Within DFT-HSE06, Mn2Co2N in Cmmm, orthorhombic is found to have a calculated energy gap of 0.00 eV. PtAgPb in Imma, orthorhombic was studied in PET-OMAD-S (machine-learned potential) (remark: doubtful: it relaxed to a cell whose proportions differ from the given one's by over 8%), where its polycrystalline shear modulus in the Voigt-Reuss-Hill approximation equals 21.80 GPa, its E_Hill equals 60.75 GPa, its ν_VRH equals 0.393, its polycrystalline longitudinal sound velocity equals 2.940 km s⁻¹, its transverse acoustic velocity v_T in polycrystalline form equals 1.234 km s⁻¹ and its Θ_D (elastic) equals 153.8 K. Within DFT-r2SCAN, RuNiGeSi in Pmn2_1, orthorhombic is found to have a formation enthalpy of -0.44 eV atom⁻¹. In2YAl3N6 in Cm was studied in DFT (LDA), where its CBM effective mass equals 0.23 m₀. Within PET-OMAD-S (machine-learned potential), Al2CS in R3m (+2% uniaxial strain along [11-20], other dimensions held) is found to have a lowest zone-centre optic mode frequency (negative when imaginary) of 141.1 cm⁻¹. MnCuP in Pnma, orthorhombic was studied in PET-OMat-S (machine-learned potential), where its mean atomic volume equals 12.1 Å3/atom. In2Ca2AsSb in P4mm, tetragonal (fixed Hg2Ca2AsSb cell) was studied in DFT-PBE, where its density of states within about 0.2 eV of the Fermi energy equals 0.584 states/eV per atom. Within DFT-PBE, Ti2W3Cu in C2, monoclinic (at p = 12 GPa) is found to have a density of states within about 0.2 eV of the Fermi energy of 0.998 states/eV per atom. Na2CaNI in P4/mmm, tetragonal (-1.5% uniaxial strain parallel to [100]) was studied in DFT-PBE, where its elastic strain energy equals 0.751 meV per atom and its uniaxial normal stress (compression negative) equals -0.686 GPa. Mn5Ag3Al5 in R3m, rhombohedral was studied in DFT-PBE, where its calculated lowest unoccupied minus highest occupied band energy on the Brillouin-zone sampling grid (can exceed the band gap, 0 if smaller than 0.1 eV) equals 0.00 eV. Within DFT-PBE, Si5C3Ge2 in Imm2 (at 6 GPa) is found to have a mean atomic volume of 14.3 Å3/atom. Cs2NaYF6 in Fm-3m was studied in DFT (LDA) (remark: doubtful), where its hole conductivity effective mass (directional harmonic mean) equals 3.402 m₀. LiMnTiF6 in P321, trigonal was studied in DFT-r2SCAN, where its maximum site-projected spin moment equals 4.630 μ_B. half-Heusler yttrium platinum antimonide was studied in GW (G0W0@PBE), where its calculated direct band gap equals 0.656 eV. Experiment gives YPtSb (F-43m) a band gap of 0.16 eV (high-temperature resistivity). Within DFT-PBEsol, CaMnBi2 in P4/nmm, tetragonal (+1.2% equibiaxial strain in (100)) is found to have a c-axis lattice parameter of 10.66 Å, a calculated density of 8.072 g/cm^3, an average nearest-neighbor distance of 3.008 Å, a shortest Ca–neighbor distance in the first coordination shell of 3.328 Å, a largest Ca–ligand distance in the first coordination shell of 3.576 Å and a strain perpendicular to the (100) plane of -1.071 %. As measured, unstrained CaMnBi2 (P4/nmm) has a = 4.498, c = 11.069 Å (295 K, neutron powder diffraction). ZrTiSi2 in Cmmm, orthorhombic was studied in PET-OMAD-S (machine-learned potential), where its mean atomic volume equals 15.9 Å3/atom. Within MACE-MPA-0 (machine-learned potential), zinc-blende aluminium arsenide in F-43m, cubic (-2% uniaxial strain parallel to [111]) is found to have a mean atomic volume of 23.2 Å3/atom. As measured, unstrained AlAs (F-43m) has a volume of 22.67 Å³/atom (diffraction). Fe4CoNi in Pm, monoclinic (under +2.25% shear between [100] and [010]) was studied in vdW-DF-C09, where its density of states within about 0.2 eV of the Fermi energy equals 0.930 states/eV per atom, its DOS spin polarization near E_F equals -36.67 % and its maximum site-projected spin moment equals 2.514 μ_B. Mg2AlTaO6 in P4/mmm, tetragonal was studied in DFT-PBE (remark: without LO-TO splitting), where its maximum zone-center phonon frequency (no LO-TO splitting) equals 820 cm⁻¹. Within DFT-PBEsol, K3ZnH5 in I4/mcm, tetragonal (-0.75% equibiaxial strain in (001)) is found to have a cell parameter a of 7.292 Å, a c-axis lattice parameter of 11.04 Å, a calculated density of 2.123 g/cm^3, an average nearest-neighbor distance of 2.113 Å, a shortest H–neighbor distance in the first coordination shell of 1.643 Å and a largest H–ligand distance in the first coordination shell of 2.761 Å. Measurements on unstrained K3ZnH5 (I4/mcm) find a = 7.582, c = 11.167 Å (diffraction). HfTiS4 in P2/m (+1.5% shear strain between [010] and [001]) was studied in DFT-HSE06, where its calculated energy gap equals 0.79 eV. Within DFT-PBE, TaWMoP3 in R3 is found to have a cell parameter a of 5.667 Å, a c-axis lattice parameter of 9.725 Å, a calculated density of 10.20 g/cm^3 and an average nearest-neighbor distance of 2.481 Å. Ge7C in Cm, monoclinic was studied in MACE-MPA-0 (machine-learned potential), where its Θ_D (elastic) equals 303.2 K. Within DFT-PBEsol, NbReS4 in P-3m1, trigonal is found to have a density of states within about 0.4 eV of the Fermi energy of 0.703 states/eV per atom, a DOS spin polarization near E_F of 3.50 % and a maximum site-projected spin moment of 0.204 μ_B. Hf2Zr3O10 in R-3m, rhombohedral (+2% equibiaxial strain in (0001)) was studied in DFT-PBEsol, where its mean atomic volume equals 10.9 Å3/atom. Sn3SSe5 in P3m1, trigonal was studied in SevenNet-0+D3(BJ) (machine-learned potential), where its mean atomic volume equals 24.3 Å3/atom. Within DFT-r2SCAN, HgZn5Te6 in Cm, monoclinic (-1% equibiaxial strain in (100)) is found to have a calculated energy gap of 1.33 eV. Within DFT-PBE, VW2N3 in P-6m2, hexagonal (remark: without LO-TO splitting) is found to have a maximum zone-center phonon frequency (no LO-TO splitting) of 549 cm⁻¹. Within DFT-PBE, Cs3BrI2 in P4/mmm (remark: without LO-TO splitting) is found to have a maximum zone-center phonon frequency (no LO-TO splitting) of 81 cm⁻¹. Within DFT-PBEsol, AgNa3O2 in R-3m is found to have a calculated density of 2.954 g/cm^3, an average nearest-neighbor distance of 2.084 Å, a cell parameter a of 7.196 Å, a c-axis lattice parameter of 7.853 Å and an average of the 2 shortest interatomic distances from the Na site of 2.167 Å. RuTiAl2 in Fm-3m, cubic was studied in DFT-PBEsol, where its calculated density equals 5.890 g/cm^3, its average nearest-neighbor distance equals 2.648 Å, its cell parameter a equals 6.116 Å and its average of the 8 shortest interatomic distances from the Ti site equals 2.648 Å. LaSi2TaO8 in I-4m2, tetragonal was studied in DFT-PBEsol, where its lowest zone-centre optic mode frequency (negative when imaginary) equals 88.93 cm⁻¹.